Computed values

## NaCrSi2O6 (C2/c)
RPBE results
net spin moment: 0.30 μB/atom

## C1b MnNiSb
HSE06+D3 results
net spin moment: 1.37 μB/atom
measured: saturation moment per atom 1.34 μB (polycrystal, 5 K, SQUID magnetometry)

## D022 VNi3
r²SCANh results
net spin moment: 0.00 μB/atom

## bcc Cr
optB86b-vdW results
remark: in its own antiferromagnetic order
net spin moment: 0.00 μB/atom

## natalyite (NaVSi2O6)
optB86b-vdW results
net spin moment: 0.20 μB/atom

## Heusler Ni2TiGa (No. 225)
BLYP results
net spin moment: 0.00 μB/atom

## cubic pyrochlore Cd2Re2O7
BEEF-vdW results
remark: in its own antiferromagnetic order
net spin moment: 0.00 μB/atom

## MnP-type IrSi
r²SCAN+D4 results
net spin moment: 0.00 μB/atom